Simulation summary

At the GGA-PBE level, $\mathrm{V_{Zn}}$[0] (4-fold site) in hexagonal Ni$_3$Zn$_2$O$_8$ in P6$_3$mc, hexagonal (26-atom supercell, referenced to the pure elements) shows a defect formation energy of 4.59 eV.

According to PW91, Mg2Zn2Te3Se in R3m has a hole mass (harmonic mean over directions) of 0.299 m_e.

At the GGA-PBEsol level, perovskite-type LaRh$_3$B (remark: doubtful) shows a density of states within about 0.4 eV of the Fermi level of 0.537 states/eV per atom.

At the PBE0@PBE level, an ultrathin sheet of orthorhombic ordered SnS$_{0.5}$Se$_{0.5}$ in Pmc2$_1$, orthorhombic (1 layer thick) shows a calculated band gap of 2.37 eV.

According to GGA-PBEsol, $\mathrm{Sn_{Al}}$ in cubic ordered Ga$_{0.5}$Al$_{0.5}$As in F$\bar{4}$3m, cubic (with 25% tin) has a lattice constant a of 11.49 Å, a mean distance from the doped site to its 4 nearest neighbours of 2.631 Å and a change in volume per atom of 3.817 %.

At the HSE level, the (110) surface of chalcopyrite CuInSe2 in I-42d (8.2 Å film) shows a calculated smallest direct gap of 1.586 eV. Experiment gives bulk CuInSe2 (I-42d) a band gap of 1.04 eV (298 K).

At the LDA level, the (110) surface of MoPAs in Cmc21 (12.4 Å film) shows a calculated band gap of 0.00 eV.

At the GGA-PBEsol level, the (110) tetragonal NbW$_2$CrP$_2$ surface in P4mm, tetragonal (d$_{slab}$ = 9.0 Å) (remark: doubtful) shows a density of states within about 0.2 eV of the Fermi level of 0.664 states/eV per atom.

According to LDA, the (110) surface of α-Sn in Fd-3m (4.7 Å film, hydrogen-capped) has an electron affinity of 3.99 eV.

At the r²SCAN level, Hf3ZrGa2 in Fmm2 shows an energy of formation of -0.48 eV per atom.

According to PBE+D3, a neutral Si vacancy (next to 4 Si) in CSi3 in P-4m2 (32-atom cell, Si-rich) (remark: doubtful: it includes the strain energy of another functional's geometry) has a defect formation energy of -0.94 eV.

According to PBE0, $\mathrm{Cl_{Se}}$ (site 1 of 2) in hexagonal WSeS in P$\bar{6}$m2, hexagonal (with 25% chlorine) (remark: doubtful) has a net spin moment of the cell of 0.111 μB and a largest spin moment on one atom of 0.090 μB.

According to HSE06@PBE, monoclinic ordered ZnIn$_{0.5}$Ga$_{1.5}$O$_4$ in Cm, monoclinic has a calculated band gap of 2.87 eV.

At the GGA-PBE level, LaNbO4 in I41/a shows a volume of 14.5 Å³ per atom. As measured, LaNbO4 (C2/c) has a volume of 13.85 Å³/atom (diffraction).

According to MACE-MPA-0 (machine-learned potential), In substituting for Sn in chalcopyrite MgSnAs2 in I-42d (1 in 8) has a substitution energy of -0.15 eV.

According to LDA, a neutral S vacancy in MoSSe in P-6m2 (24-atom cell, from the pure elements) (remark: doubtful: it includes the strain energy of another functional's geometry) has a defect formation energy of 3.58 eV.

At the GGA-PBEsol level, $\mathrm{V_{Ta}}$[0] (site 2 of 3) in trigonal ordered Ta$_{0.5}$Nb$_{0.5}$C in P3, trigonal (36-atom supercell, referenced to the pure elements) shows a defect formation energy of 7.02 eV.

According to PET-OMAD-S (machine-learned potential), trigonal HfNb$_2$ in P$\bar{3}$m1, trigonal has a volume of 18.7 Å³ per atom.

At the LDA+SOC level, tetragonal LaRhGe$_3$ in I4mm, tetragonal (remark: doubtful: it includes the strain energy of another functional's geometry) shows an energy of formation of -0.81 eV per atom.

According to r²SCAN, LaY5Ta2O14 in C2/m has a density of 6.588 g/cm³, a mean distance to the nearest neighbour of 2.095 Å, a lattice constant a of 7.392 Å, a lattice constant b of 10.59 Å, a lattice constant c of 7.531 Å and a β of the conventional cell of 90.04 °.

At the LDA level, the (11$\bar{2}$0) trigonal ordered SnSi$_{1.5}$Ge$_{0.5}$C$_2$ surface in P3m1, trigonal (d$_{slab}$ = 5.2 Å) shows a density of states within about 0.2 eV of the Fermi level of 0.275 states/eV per atom.

According to r²SCAN, tetragonal ordered Na$_{0.5}$Li$_{0.5}$H in P4/mmm, tetragonal has a hole mass (harmonic mean over directions) of 0.735 m_e, a highest zone-centre vibration of the computed cell of 1047 cm⁻¹ and an energy of mixing from NaH and LiH in the Fm-3m structure of 58.42 meV/atom.

According to optB88-vdW, $\mathrm{Se_{Te}}$[0] (next to 3 Sb) in rhombohedral ScSbSe$_2$Te in R3m, rhombohedral (30 atoms per supercell) has a density of states within about 0.4 eV of the Fermi level of 0.177 states/eV per atom.

According to HSE06@PBE, the (11$\bar{2}$0) trigonal CaCd$_2$As$_2$ surface in P$\bar{3}$m1, trigonal (d$_{slab}$ = 4.5 Å) has a calculated band gap of 1.58 eV.

According to MACE-MPA-0 (machine-learned potential), AgPtNi2Cd3Sn3 in Pm has a bulk modulus of 76 GPa.

At the GGA-PBE level, monoclinic In$_3$As$_2$Sb in Cm, monoclinic shows an energy of formation of -0.18 eV per atom.

According to RPBE+D3, the (11$\bar{2}$0) trigonal InGaAlP$_3$ surface in P3m1, trigonal (d$_{slab}$ = 6.0 Å) (remark: doubtful: it includes the strain energy of another functional's geometry) has a surface energy of 0.89 J/m².

According to BLYP, the (001) cubic MoO$_2$ surface in Fd$\bar{3}$m, cubic (d$_{slab}$ = 8.1 Å) has a surface energy of -0.19 J/m².

At the GGA-PBEsol level, the (010) orthorhombic ordered WGe$_{0.5}$Si$_{1.5}$ surface in Amm2, orthorhombic (d$_{slab}$ = 6.9 Å) shows a mean distance to the nearest neighbour of 2.535 Å, a distance between the film's outermost nuclei of 5.077 Å and a shortest distance between two atoms of 2.466 Å.

According to GGA-PBE, $\mathrm{V_{Ti}}$[0] in trigonal TiTaN$_2$ in P$\bar{3}$m1, trigonal (36-atom supercell, referenced to the pure elements) has a defect formation energy of 2.65 eV.

According to AM05, $\mathrm{V_{W}}$[0] in monoclinic WAs$_2$ in C2/m, monoclinic (36 atoms per supercell) has a density of states within about 0.4 eV of the Fermi level of 0.400 states/eV per atom.

At the r2SCAN+rVV10 level, W2Ag in Fmmm shows a density of states within about 0.2 eV of the Fermi level of 0.648 states/eV per atom and a mean Fermi velocity of 5.445 10⁵ m/s.